Calculated properties

Task: estimate the DFT (PBEsol) result for barium orthostannate [Ama2].
Answer: average volume per atom 19 A^3/atom
In the lab, Ba2SnO4 (I4/mmm) shows a volume of 16.17 Å³/atom (diffraction).

Task: estimate the MACE-MPA-0 (machine-learned potential) result for the Hf1 Mo8 Nb2 (0 0 1) surface [C2/m] (13.7 Å thick film).
Answer: surface formation energy 2.9 J/m²

Q: What does DFT (PBEsol) give for the Ni1 Pt8 (1 0 0) surface [I4/mmm] (8.2 Å thick film)?
A: The theoretical electronic band gap is 0.0 eV.

Task: estimate the r2SCAN+SOC result for the Au1 Cu1 In1 (0 0 1) surface [I4/mmm] (20.4 Å thick film) (remark: doubtful).
Answer: density of states N(E) averaged over approximately EF ± 0.2 eV 0.331 states/eV per atom

Task: estimate the r2SCAN+rVV10 result for Cs2NiP2S6 [P21/c].
Answer: theoretical largest Eg near the Fermi energy 1.471 eV and theoretical gap between the highest occupied and lowest unoccupied levels 1.471 eV

Q: What does r2SCAN+SOC give for a neutral interstitial N atom in B1 La2 Pd4 Pt2 [I4/mmm] (36 atoms per supercell, pure elements as reference) (remark: doubtful: it includes the strain energy of another functional's geometry)?
A: The defect formation energy is 0.0 eV.

Q: What does hybrid DFT (HSE06) give for Zn-site Nb in chalcopyrite zinc silicon arsenide (6.25% Nb substitution) (remark: doubtful)?
A: The theoretical largest Eg near the Fermi energy is 0.654 eV.
As measured, undoped ZnSiAs2 (chalcopyrite, I-42d) has a band gap of 1.7 eV (300 K, direct).

Q: What does hybrid DFT (HSE06) give for the neutral Te vacancy (site 2 of 6) in Mo1 Se1 Te3 Ti1 [P3m1] (36 atoms/cell) (remark: doubtful: the cell, or its vacuum, may be too small for this result)?
A: The density of states N(E) averaged over approximately EF ± 0.4 eV is 0.147 states/eV per atom.

Task: estimate the DFT-LDA result for the (100) surface of CaY2O2 [I4/mmm] (9.7 Å film).
Answer: theoretical electronic band gap 0.0 eV

Task: estimate the DFT (r2SCAN) result for Br substituting for Te in Ba2AuTe2F2 [P-4m2] (1 in 8).
Answer: density of states N(E) averaged over approximately EF ± 0.4 eV 0.360 states/eV per atom

Task: estimate the DFT-LDA result for As3 Mg2 Nb1 [Cmc2₁].
Answer: reflectivity R(λ = 589 nm) 45.98 %, refractive index at 589 nm 2.917, Im(ñ) at 589 nm 2.502, refractive index at 193 nm 1.257 and Im(ñ) at 193 nm 2.248

Q: What does BEEF-vdW give for a (11-20) film of FrZnBi (about 9 Å thick)?
A: The electron affinity χ is 3.0 eV.

Task: estimate the DFT (r2SCAN) result for the Ag1 Au2 In2 (0 1 0) surface [Pmmn] (9.3 Å thick film) (remark: doubtful).
Answer: work function Φ 4.3 eV

Task: estimate the DFT (PBEsol) result for the Cu4 Hf2 Ni3 (0 0 1) surface [C2/m] (6.0 Å thick film).
Answer: work function Φ 4.9 eV

Q: What does hybrid DFT (HSE06) give for S-site Cl in ordered Mg₀.₅Hg₀.₅S [I-42d] (1-in-16 replacement)?
A: The theoretical largest Eg near the Fermi energy is 2.164 eV and the theoretical gap between the highest occupied and lowest unoccupied levels is 0.000 eV.

Task: estimate the hybrid DFT (HSE06) result for wurtzite-stannite CZGS [Pmn2₁].
Answer: photon energy at which the absorption coefficient reaches 10 μm⁻¹ 3.454 eV, reflectivity R(λ = 589 nm) 20.77 %, refractive index at 589 nm 2.674, Im(ñ) at 589 nm 0.043, refractive index at 193 nm 2.546 and Im(ñ) at 193 nm 1.238
Measurements on Cu2ZnGeS4 (I-4) find a refractive index of 2.65 (at 886 nm, variable-angle spectroscopic ellipsometry).

Q: What does WC give for the Lu1 Pb2 (1 0 0) surface [I4/mmm] (11.5 Å thick film)?
A: The density of states N(E) averaged over approximately EF ± 0.2 eV is 0.883 states/eV per atom.

Q: What does DFT (r2SCAN) give for N-site Cl (next to 2 Hf and 4 Sc) in Hf3 N8 Sc5 [R-3m] (1-in-16 replacement)?
A: The density of states N(E) averaged over approximately EF ± 0.4 eV is 0.235 states/eV per atom.

Task: estimate the PBEsol+DMFT result for As1 Fe3 [P6₃/mmc].
Answer: largest screened d-shell local moment in the paramagnetic phase 1.379 μB, highest instantaneous on-site magnetic moment of the d electrons 2.136 μB and ratio of the quasiparticle effective mass to the band mass 3.508

Q: What does DFT (PBEsol) give for the neutral Ru vacancy (site 1 of 3) in Nb1 Ru3 Ta5 W3 [Pm] (24 atoms per supercell, pure elements as reference)?
A: The defect formation energy is 3.1 eV.

Q: What does hybrid DFT (HSE06) give for Au6 Rb2 Si1 Sn1 [R3m] (remark: doubtful: it includes the strain energy of another functional's geometry)?
A: The formation energy referenced to the R3m phases of RbAu₃Si and RbAu₃Sn is -3.132 meV per atom.

Task: estimate the HISS result for O-site N (next to 2 Cu and 2 Mg) in Cu2 Mg1 O4 [Imma] (6.25% N substitution).
Answer: max. atomic spin moment ms 1.159 μB

Task: estimate the PET-OMat-S (machine-learned potential) result for Co5GaAl4 [P4/mmm].
Answer: bulk elastic modulus 175 GPa

Task: estimate the DFT (PBEsol) result for Al1 C2 Ti3 V1 Zn1 [Cm].
Answer: density of states N(E) averaged over approximately EF ± 0.4 eV 0.528 states/eV per atom and formation energy referenced to the P-6m2 phases of V₄ZnAlC₂ and Ti₄ZnAlC₂ -6.589 meV per atom